- TiAl in P-6m2, hexagonal, biaxially strained by -0.8% in the (11-20) plane: DFT-PBEsol V/N 16 A^3/atom
- Ga<sub>4</sub>N in Pm-3m, cubic: DFT-PBE V/N 17 A^3/atom
- Se in P3121, +1.5% uniaxial strain along [0001]: r2SCAN+D3(BJ) (remark: doubtful: it relaxed to a cell whose proportions differ from the given one's by over 8%) V/N 27 A^3/atom; vs lab value: unstrained Se (P3221): volume = 27.10 Å³/atom (diffraction)
- MgZn<sub>3</sub>O<sub>4</sub> in Cm, monoclinic, +0.5% uniaxial deformation along [001]: DFT-PBE V/N 12 A^3/atom
- Ba<sub>3</sub>Ti<sub>2</sub>SnO<sub>9</sub> in P4/mmm, tetragonal, under an applied pressure of 8 GPa: MACE-MPA-0 (machine-learned potential) V/N 13 A^3/atom
- Mn<sub>2</sub>CoNiP<sub>2</sub> in Pmn2<sub>1</sub>, orthorhombic: DFT-PBEsol V/N 11 A^3/atom
- Cr<sub>3</sub>MnSi<sub>4</sub> in R3, rhombohedral: DFT-PBEsol V/N 12 A^3/atom
- CuBiCl<sub>4</sub> in C2/m, monoclinic: PBE+D3(BJ) V/N 25 A^3/atom
- MoHfS<sub>4</sub> in Cmmm, orthorhombic: PET-OMat-S (machine-learned potential) V/N 21 A^3/atom
- double perovskite Cs2AgInF6 in Fm-3m: PET-MAD-S 1.6+D3(BJ) (machine-learned potential) V/N 18 A^3/atom
- PdIr<sub>3</sub>GeSi in Pmma, orthorhombic: MACE-MPA-0 (machine-learned potential) V/N 15 A^3/atom
- Ba<sub>3</sub>SrH<sub>6</sub>N<sub>2</sub>Se<sub>12</sub> in P-6, hexagonal: PET-OMAD-S+D3(BJ) (machine-learned potential) V/N 21 A^3/atom
- ZnGeN<sub>2</sub> in P2<sub>1</sub>/c, monoclinic: DFT-PBE V/N 12 A^3/atom; vs lab value: ZnGeN2 (Pna21): volume = 11.40 Å³/atom (diffraction)
- NiClBr in R3m: DFT (LDA) V/N 20 A^3/atom
- alpha2-Ti<sub>3</sub>Ga, biaxially strained by -1.5% in the (0001) plane: DFT-PBEsol V/N 15 A^3/atom; vs lab value: unstrained Ti3Ga (P63/mmc): volume = 16.54 Å³/atom (diffraction)
- MgAg<sub>4</sub>Sb<sub>2</sub> in R-3m, rhombohedral: DFT-PBE V/N 21 A^3/atom
- zincblende HgSe: PET-OMat-S (machine-learned potential) V/N 31 A^3/atom; vs lab value: volume = 27.98 Å³/atom (diffraction)
- WAl<sub>2</sub> in Fm-3m, cubic: DFT-PBEsol V/N 19 A^3/atom
- wurtzite AlAs in P6<sub>3</sub>mc, hexagonal, biaxially strained by +3.6% in the (10-10) plane: PET-OMat-S (machine-learned potential) V/N 25 A^3/atom; vs lab value: unstrained AlAs (F-43m): volume = 22.67 Å³/atom (diffraction)
- Nb<sub>2</sub>C in Pnma, orthorhombic: DFT-PBEsol V/N 14 A^3/atom
- BaSrZr<sub>2</sub>O<sub>6</sub> in Fm-3m, cubic: MACE-MPA-0 (machine-learned potential) V/N 15 A^3/atom
- Cs<sub>2</sub>PbCdBr<sub>6</sub> in Pmm2, orthorhombic: r2SCAN+rVV10 (remark: doubtful) V/N 37 A^3/atom
- LiPdGaF<sub>6</sub> in P-31c, trigonal: DFT-PBEsol V/N 11 A^3/atom
- Sr<sub>2</sub>CuFeF<sub>9</sub> in P2<sub>1</sub>, monoclinic: PBE+U V/N 14 A^3/atom